First-principles data

r²SCAN+rVV10 predicts that Eu8Cl15F (P21/m) has an average volume per atom of 23.7 A^3/atom.
Experimentally, Bi2Se3 (R-3m) has a volume of 28.38 Å³/atom (diffraction). r²SCAN+rVV10 predicts that rhombohedral Bi₂Se₃ has an average volume per atom of 29.1 A^3/atom.
r2SCAN gives S₃SeTb₂ (Cc) an average volume per atom of 21.1 A^3/atom.
PBE predicts that Cl₂FGd₂N (P4̄m2) has an average volume per atom of 18.2 A^3/atom.
r²SCAN+rVV10 gives K₄W₂O₆S₂·3H₂O (C2/c) an average volume per atom of 15.9 A^3/atom.
r2SCAN predicts that Co₂Na₂O₅Zn (C2/m) has an average volume per atom of 9.4 A^3/atom.
r2SCAN predicts that AgCs₂Se₄Ta (C2) has an average volume per atom of 36.1 A^3/atom.
r2SCAN gives Al₃Th₂Zn (P6/mmm) an average volume per atom of 23.2 A^3/atom.
r2SCAN predicts that B₃Ir₃Ru₄ (P6₃mc) has an average volume per atom of 11.6 A^3/atom.
In experiments on Co3O2(BO3) (Pbam), the volume is 9.47 Å³/atom (diffraction). PBE+U gives Co3O2(BO3) (P2/m) an average volume per atom of 9.5 A^3/atom.
Experiment gives Ga3Ta (I4/mmm) a volume of 16.05 Å³/atom (diffraction). PBE predicts that TiAl3-type Ga₃Ta has an average volume per atom of 16.1 A^3/atom.
r²SCAN+D4 gives Br₂I₃Nb (P1̄) an average volume per atom of 37.0 A^3/atom.